- K6VP4 [P63mc, No. 186]: r2SCAN+rVV10 calculated VBM–CBM gap 0.00 eV
- CeAuAl3 [I4mm, No. 107]: r2SCAN maximum integrated spin magnetization within an atomic sphere 0.95 Bohr magnetons; vs lab value: ordered moment 1.05 μB (for Ce, at 0.3 K, by neutron diffraction, on a powder)
- AgMoO3F [P21/m, No. 11]: r2SCAN+SOC Eg (r2SCAN+SOC) 2.06 eV
- U2Ni3PtSi4 [P-4m2, No. 115]: r2SCAN volume 15.4 A^3/atom